{"compound": "Cr2AsBr2I", "space_group": "Pmm2", "system": "on the lattice of Cr2PBr2I", "method": "rev-vdW-DF2", "total magnetic moment per atom [μB per atom]": 1.00}
{"compound": "RhCu intermetallic", "space_group": "P-6m2, no. 187", "method": "DFT-PBE", "remark": "doubtful", "total magnetic moment per atom [μB per atom]": 0.26}
{"compound": "LuFe6Ge3Si3", "space_group": "P-6m2, no. 187", "method": "DFT-PBE", "total magnetic moment per atom [μB per atom]": 0.52}
{"compound": "CoPt", "space_group": "P63/mmc", "system": "spins alternating (10-10) planes", "method": "WC", "total magnetic moment per atom [μB per atom]": 0.00, "experiment": "CoPt (tetragonal, P4/mmm): saturation moment per atom = 1.18 μB (low temperature)"}
{"compound": "nickel monosilicide (NiSi)", "space_group": "Cmmm, no. 65", "system": "in the unit cell of TiSi", "method": "DFT (LDA)", "total magnetic moment per atom [μB per atom]": 0.00}
{"compound": "chromium tantalum niobium nitride (CrTaNb4N6)", "space_group": "P3m1, no. 156", "method": "DFT (LDA)", "total magnetic moment per atom [μB per atom]": 0.00}
{"compound": "yttrium titanium aluminum oxide (YTiAl2O6)", "space_group": "I-42m, no. 121", "system": "in the unit cell of YLuAl2O6", "method": "DFT (r2SCAN)", "total magnetic moment per atom [μB per atom]": 0.10}
{"compound": "VSnS2Se2", "space_group": "P3m1, no. 156", "method": "rev-vdW-DF2", "total magnetic moment per atom [μB per atom]": 0.17}
{"compound": "NaTiNBr", "space_group": "R3m, no. 160", "method": "DFT-PBEsol", "total magnetic moment per atom [μB per atom]": 0.23}
{"compound": "TiAlN2", "space_group": "P3m1", "method": "r2SCAN+rVV10", "total magnetic moment per atom [μB per atom]": 0.05}
{"compound": "RhCo intermetallic", "space_group": "P-6m2, no. 187", "system": "(0001) plane strained biaxially by +3%", "method": "rev-vdW-DF2", "total magnetic moment per atom [μB per atom]": 1.23}
{"compound": "V2RuFe intermetallic", "space_group": "P4/mmm, no. 123", "system": "(100) plane strained biaxially by -1.6%", "method": "DFT-PBE", "total magnetic moment per atom [μB per atom]": 0.31}
{"compound": "lanthanum vanadium trioxide (LaVO3)", "space_group": "Pm-3m, no. 221", "method": "hybrid DFT (HSE06)", "remark": "doubtful", "total magnetic moment per atom [μB per atom]": 0.40}
{"compound": "ordered CoW0.5Mo0.5O4", "space_group": "P2, no. 3", "method": "DFT-PBE", "total magnetic moment per atom [μB per atom]": 0.50}
{"compound": "PdFe3 intermetallic", "space_group": "C2/m, no. 12", "method": "DFT-PBE", "remark": "not the ground state", "total magnetic moment per atom [μB per atom]": 0.00}
{"compound": "indium vanadium oxide (InVO3)", "space_group": "R3c, no. 161", "method": "LAK", "total magnetic moment per atom [μB per atom]": 0.40}
{"compound": "iron cobalt nickel boride (FeCoNi2B2)", "space_group": "Fmm2, no. 42", "system": "ε_[010] = +1.2%, uniaxial", "method": "DFT-PBEsol", "total magnetic moment per atom [μB per atom]": 0.46}
{"compound": "RuPBr", "space_group": "P-6m2, no. 187", "system": "under 1 GPa", "method": "HSE03", "total magnetic moment per atom [μB per atom]": 0.57}
{"compound": "nickel monosulfide (NiS)", "space_group": "Fm-3m, no. 225", "system": "ε_[111] = +1.5%, uniaxial", "method": "DFT (LDA)", "total magnetic moment per atom [μB per atom]": 0.00}
{"compound": "Fe5B2Si", "space_group": "I4/mcm, no. 140", "method": "RPBE", "total magnetic moment per atom [μB per atom]": 1.11, "experiment": "net moment = 1.13 μB/atom (at 5 K, from the magnetisation in 5 T, on a polycrystal)"}
{"compound": "LiCoF4", "space_group": "P21/c", "system": "spins alternating (001) planes", "method": "HSEsol", "total magnetic moment per atom [μB per atom]": 0.00}
{"compound": "zirconium manganese aluminum arsenide (ZrMn6Al3As3)", "space_group": "P-6m2, no. 187", "system": "(0001) plane strained biaxially by +4.5%", "method": "SCAN", "total magnetic moment per atom [μB per atom]": 1.07}
{"compound": "lead iron niobium oxide (Pb2FeNbO6)", "space_group": "P4/mmm, no. 123", "system": "ε_[001] = +1.6%, uniaxial", "method": "revTPSS", "total magnetic moment per atom [μB per atom]": 0.40}
{"compound": "LuRu5", "space_group": "P6/mmm", "method": "DFT (r2SCAN)", "total magnetic moment per atom [μB per atom]": 0.80}